Hf2Pt12AlGa (I4/mmm) by TM -> volume 15.2 Å³ per atom
Ti6IrCo (I4/mmm) by DFT-PBEsol -> volume 15.0 Å³ per atom
Ag₃Sn (Imm2) by DFT (r2SCAN) -> volume 19.0 Å³ per atom; vs experiment: Ag3Sn (Pmmn): volume = 18.49 Å³/atom (diffraction)
HfSc₅Au₈ (Cmmm) by DFT (r2SCAN) -> volume 19.4 Å³ per atom
SrCaNb₂O₆ (I4̄2m) by r2SCAN+rVV10 -> volume 12.6 Å³ per atom
InMnF3 (Ama2) by DFT-PBEsol (remark: not the ground state; doubtful: it relaxed to a cell whose proportions differ from the given one's by over 8%) -> volume 18.0 Å³ per atom
Sr6Co2C6P5N (Pm) by SevenNet-l3i5 (machine-learned potential) -> volume 23.1 Å³ per atom
Cs₂U₂HfTiTe₁₀ (P2/m) by PET-OMat-S (machine-learned potential) -> volume 36.0 Å³ per atom
K3NbSe2Te2 (Fmm2) by r2SCAN+D3(BJ) -> volume 35.1 Å³ per atom
PdAu₂Sn₂Sb₂ (C2/m) by DFT (r2SCAN) -> volume 23.3 Å³ per atom
Sr₂RhAuC (P4/mmm) by HISS+SOC -> volume 23.1 Å³ per atom
Ir₂SnPb₇ (Cm) by DFT-PBEsol -> volume 25.4 Å³ per atom
L12 VPd₃ by DFT (r2SCAN) -> volume 14.6 Å³ per atom; vs experiment: VPd3 (I4/mmm): volume = 14.34 Å³/atom (diffraction)
W₂PdPt₅ (C222) by MACE-MPA-0 (machine-learned potential) -> volume 15.5 Å³ per atom
Pd5Zn (P4/mmm) by DFT (r2SCAN) -> volume 14.7 Å³ per atom
L12 NbRu₃ by PET-MAD-S 1.6 (machine-learned potential) -> volume 14.5 Å³ per atom
Y₃Au₃Ag₃InGa₂ (Imm2) by SevenNet-l3i5 (machine-learned potential) -> volume 20.5 Å³ per atom
BaCoO₃ (barium cobaltite) (Cmcm) by PET-OMat-S (machine-learned potential) -> volume 15.6 Å³ per atom; vs experiment: BaCoO3 (P-6m2): volume = 13.11 Å³/atom (diffraction)
RhAgAuZn₃ (I4/mmm) by PET-OMAD-S (machine-learned potential) -> volume 14.5 Å³ per atom
Co₂PtNi₃ (Amm2) by PET-OMat-S (machine-learned potential) -> volume 11.8 Å³ per atom
HgZn3Te4 (Pmm2) by DFT-PBEsol -> volume 29.3 Å³ per atom
Ni₆Ga₂N (Fm3̄m) by DFT-PBEsol -> volume 10.6 Å³ per atom
Ag₂Al (P2/m) by DFT-PBEsol -> volume 16.1 Å³ per atom
Zr₆Fe₇ (R3̄m) by DFT-PBEsol -> volume 15.1 Å³ per atom